Computed values

| compound | space group | system | theory | remark | result | experiment |
|---|---|---|---|---|---|---|
| cubic molybdenum monocarbide | Fm3̄m | at 10 GPa | PBE | - | density 8.844 g/cm³; mean distance to the nearest neighbour 2.164 Å; shortest distance from Mo to another atom 2.164 Å | MoC (fcc, Fm-3m) at ambient pressure: density 9.15 g/cm³ |
| InBNSb | P3m1 | - | r2SCAN | - | density 6.239 g/cm³; mean distance to the nearest neighbour 1.901 Å; lattice constant a 3.620 Å; lattice constant c 6.129 Å; mean distance from the Sb site to its 3 nearest neighbours 2.308 Å | - |
| Co3Fe | C2/m | - | PBEsol | - | density 9.127 g/cm³; mean distance to the nearest neighbour 2.441 Å; lattice constant a 8.170 Å; lattice constant b 2.467 Å; lattice constant c 4.264 Å; β of the conventional cell 100.0 ° | - |
| Mg₂ZrTiO₆ | I4/m | - | PBE | - | density 4.047 g/cm³; mean distance to the nearest neighbour 2.025 Å; lattice constant a 5.474 Å; lattice constant c 7.770 Å; mean distance from the Mg site to its 12 nearest neighbours 2.769 Å | - |
| Ba₂CoMoO₆ | Fm3̄m | +2% biaxial strain in the (001) plane | r2SCAN | doubtful: the cells may differ in a second way, such as a distortion that only some of them made, so their differences needn't come from the stated change | density 6.579 g/cm³; mean distance to the nearest neighbour 2.125 Å; shortest distance from Mo to its first shell of neighbours 1.939 Å; longest distance from Mo to its first shell of neighbours 1.941 Å; strain normal to the (001) plane -2.501 % | - |
| YGe₂TaO₆ | P4/mmm | - | PBEsol | - | density 6.088 g/cm³; mean distance to the nearest neighbour 2.145 Å; lattice constant a 4.113 Å; lattice constant c 8.239 Å; mean distance from the Y site to its 6 nearest neighbours 2.098 Å | - |
| Na₆CTe | P6̄m2 | - | PBEsol | - | density 2.312 g/cm³; mean distance to the nearest neighbour 2.690 Å; lattice constant a 5.033 Å; lattice constant c 9.090 Å; mean distance from the Te site to its 11 nearest neighbours 3.318 Å | - |
| ReMoO₆ | Pmm2 | - | PBEsol | - | density 5.810 g/cm³; mean distance to the nearest neighbour 1.847 Å; lattice constant a 3.767 Å; lattice constant b 7.547 Å; lattice constant c 3.802 Å; mean distance from the Re site to its 5 nearest neighbours 1.874 Å | - |
| SnGe3Se4 | Cc | - | rev-vdW-DF2 | - | density 5.526 g/cm³; mean distance to the nearest neighbour 2.614 Å; lattice constant a 7.916 Å; lattice constant b 22.27 Å; lattice constant c 5.954 Å; β of the conventional cell 131.7 ° | - |
| Ba₂SbNbO₆ | P4/mmm | - | PBEsol | - | density 6.535 g/cm³; mean distance to the nearest neighbour 2.226 Å; lattice constant a 4.198 Å; lattice constant c 8.440 Å; mean distance from the Sb site to its 6 nearest neighbours 2.159 Å | - |
| Heusler Rh₂MnSn | Fm3̄m | - | PBEsol | - | density 10.55 g/cm³; mean distance to the nearest neighbour 2.687 Å; lattice constant a 6.205 Å; mean distance from the Rh site to its 8 nearest neighbours 2.687 Å | a = 6.242 Å (diffraction) |
| ZrNb2N3 | I4/mmm | - | r2SCAN | - | density 7.842 g/cm³; mean distance to the nearest neighbour 2.190 Å; lattice constant a 3.156 Å; lattice constant c 13.56 Å; mean distance from the Zr site to its 6 nearest neighbours 2.219 Å | - |
| antifluorite rubidium selenide | Fm3̄m | - | PBEsol | - | density 3.316 g/cm³; mean distance to the nearest neighbour 3.438 Å; lattice constant a 7.940 Å; mean distance from the Se site to its 8 nearest neighbours 3.438 Å | density 3.22 g/cm³ (cubic, 298 K), a = 8.01 Å (quoted from the D'Ans-Lax handbook) |
| YSc₄AlN₆ | P4mm | - | PBEsol | - | density 4.602 g/cm³; mean distance to the nearest neighbour 2.146 Å; lattice constant a 3.192 Å; lattice constant c 13.45 Å; mean distance from the Al site to its 5 nearest neighbours 2.186 Å | - |
| RuCu | Pm-3m | - | PBEsol | - | density 11.02 g/cm³; mean distance to the nearest neighbour 2.525 Å; lattice constant a 2.916 Å; mean distance from the Ru site to its 8 nearest neighbours 2.525 Å | - |
| TaSbSe₅ | I4mm | - | PBE | - | density 3.515 g/cm³; mean distance to the nearest neighbour 2.510 Å; lattice constant a 6.611 Å; lattice constant c 15.08 Å; mean distance from the Se site to its 2 nearest neighbours 2.665 Å | - |